{"compound": "Cd2CuO3", "space_group": "Immm", "system": "(100) biaxial strain, ε = +1%", "method": "PBEsol", "maximum first-shell bond length around copper [Å]": 1.948, "strain component in the direction normal to (100) [%]": -0.836}
{"compound": "Ge3Ga2Te6", "space_group": "R3m", "system": "(0001) biaxial strain, ε = +1%", "method": "rev-vdW-DF2", "cell volume per atom [Å³ per atom]": 27.5}
{"compound": "zinc-blende NbN", "method": "LDA", "cell volume per atom [Å³ per atom]": 12.9, "experiment": "NbN (Fm-3m): volume 10.50 Å³/atom (diffraction)"}
{"compound": "ordered Al0.75In0.25N", "space_group": "Pm-3m", "system": "-3% [110] uniaxial strain", "method": "PBE0@PBE", "calculated smallest direct gap [eV]": 5.401}
{"compound": "TlSe", "space_group": "P63/mmc", "method": "PBE", "calculated bandgap [eV]": 0.00, "experiment": "TlSe (I4/mcm): band gap 0.74 eV"}
{"compound": "Li3Fe3TeO8", "space_group": "R-3m", "system": "+1.6% [0001] uniaxial strain", "method": "r2SCAN+rVV10", "magnetic moment per atom [μB/atom]": 0.87}
{"compound": "Mg2CdZnO4", "space_group": "Pm", "system": "+3.38% [001]/[010] shear strain", "method": "HSE06@PBE", "calculated bandgap [eV]": 2.72}
{"compound": "HfNiSi", "space_group": "F-43m", "method": "SevenNet-l3i5 (machine-learned potential)", "remark": "without LO-TO splitting", "highest-frequency Γ mode without LO–TO splitting [cm⁻¹]": 277}
{"compound": "wurtzite GaN", "space_group": "P63mc", "method": "GW (G0W0@PBE)", "calculated bandgap [eV]": 2.83, "experiment": "band gap 3.4 eV (hexagonal)"}
{"compound": "Hf2TiMoN4", "space_group": "P4mm", "system": "under 6 GPa pressure", "method": "r2SCAN", "cell volume per atom [Å³ per atom]": 10.6}
{"compound": "MgHg3S3Se", "space_group": "Pm", "system": "(001) biaxial strain, ε = +2%", "method": "PBE", "strain energy [meV/atom]": 4.513, "mean in-plane stress (negative in compression) [GPa]": 1.371}
{"compound": "Ru4Ge3C", "space_group": "R3", "method": "AM05", "remark": "doubtful: the gap is so narrow that the bands may be crossed or inverted", "calculated bandgap [eV]": 0.05}
{"compound": "Cu2GaAlO4", "space_group": "C2/m", "method": "PBEsol+U", "average electron effective mass [m_0]": 0.46}
{"compound": "TaTe2", "system": "sheet", "method": "LDA", "average DOS within approximately ±0.2 eV of the Fermi level [states/eV per atom]": 1.006, "average in-plane Young's modulus of the sheet [N/m]": 66.56}
{"compound": "alpha-Ti", "space_group": "P63/mmc", "system": "under 2 GPa pressure", "method": "PET-MAD-S 1.6 (machine-learned potential)", "cell volume per atom [Å³ per atom]": 17.1, "experiment": "Ti (P63/mmc) at ambient pressure: volume 17.66 Å³/atom (diffraction)"}
{"compound": "Ba2HfZrP4", "space_group": "P4mm", "method": "PET-OMAD-S (machine-learned potential)", "cell volume per atom [Å³ per atom]": 27.6}
{"compound": "ordered Mg0.6Zn0.4O", "space_group": "I4/mmm", "method": "PBEsol", "lowest optical phonon frequency at Γ (imaginary shown as negative) [cm⁻¹]": 109.2, "average electronic part of the relative permittivity": 4.008, "direction-averaged n(0)": 2.002, "signed birefringence (nε − nω)": -0.018}
{"compound": "Mo2SSe2Te", "space_group": "P3m1", "method": "rSCAN", "directionally averaged hole effective mass (harmonic mean) [m_0]": 0.958}
{"compound": "ordered Hf0.25Zr0.75O2", "space_group": "P-4m2", "method": "PBE", "cell volume per atom [Å³ per atom]": 11.5}
{"compound": "MgCdZnO3", "space_group": "Cm", "method": "PBEsol", "a [Å]": 11.08, "lattice parameter b [Å]": 3.317, "length of lattice vector c [Å]": 4.714, "crystal density [g/cm3]": 5.293, "avg. NN distance rNN [Å]": 2.003, "lattice angle β of the conventional cell [degrees]": 115.1}
{"compound": "Pd2Ni2SiGe3", "space_group": "Pm", "system": "(001) biaxial strain, ε = -2%", "method": "MACE-MPA-0 (machine-learned potential)", "strain energy [meV/atom]": 6.763, "mean in-plane stress (negative in compression) [GPa]": -3.804}
{"compound": "HfVN2", "space_group": "P-6m2", "system": "(0001) biaxial strain, ε = +2.4%", "method": "PET-OMat-S (machine-learned potential)", "strain energy [meV/atom]": 17.09, "mean in-plane stress (negative in compression) [GPa]": 11.00}
{"compound": "HfSi2CGe2", "space_group": "P3m1", "method": "PET-MAD-S 1.6 (machine-learned potential)", "remark": "without LO-TO splitting", "highest-frequency Γ mode without LO–TO splitting [cm⁻¹]": 694}
{"compound": "Pb2HgSTe2", "space_group": "P3m1", "method": "r2SCAN", "cell volume per atom [Å³ per atom]": 39.2}
{"compound": "AgAuSb", "space_group": "P4/nmm", "system": "on the lattice of MnAuSb", "method": "r2SCAN", "calculated bandgap [eV]": 0.00}
{"compound": "PdNi2", "space_group": "Immm", "system": "(010) biaxial strain, ε = +1%", "method": "PBEsol", "maximum first-shell bond length around palladium [Å]": 2.631, "strain component in the direction normal to (010) [%]": -1.426}
{"compound": "ordered W0.5Mo0.5S2", "space_group": "P-6m2", "system": "under biaxial strain of +2.25% in the (0001) plane, other dimensions fixed", "method": "LDA", "calculated bandgap [eV]": 0.55, "experiment": "unstrained W0.5Mo0.5S2 (alloy, P63/mmc): band gap 1.4 eV (photoluminescence at ambient conditions)"}
{"compound": "MoIrSiGe", "space_group": "Pmm2", "system": "under 3 GPa pressure", "method": "r2SCAN", "a [Å]": 3.020, "lattice parameter b [Å]": 4.269, "length of lattice vector c [Å]": 12.88, "crystal density [g/cm3]": 11.67, "avg. NN distance rNN [Å]": 2.591, "min. Si–1NN distance [Å]": 2.570}
{"compound": "Na2LiSbO4", "space_group": "P-6m2", "system": "(0001) biaxial strain, ε = +1%", "method": "PBEsol", "calculated bandgap [eV]": 0.00}
{"compound": "YSc2Al3N6", "space_group": "Cm", "method": "MACE-MPA-0 (machine-learned potential)", "Hill-averaged shear modulus GH [GPa]": 48.34, "VRH Young's modulus [GPa]": 131.5, "ν (Hill average)": 0.360, "polycrystalline longitudinal elastic wave velocity vl [km/s]": 7.822, "transverse wave speed cT in a polycrystalline solid [km/s]": 3.660, "Debye characteristic temperature from elastic data [K]": 519.3}
{"compound": "LaLuGa2O6", "space_group": "P4/mmm", "method": "PBE", "cell volume per atom [Å³ per atom]": 11.5}
{"compound": "Ca2PI", "space_group": "R-3m", "method": "PBE+D3(BJ)", "directionally averaged hole effective mass (harmonic mean) [m_0]": 0.648}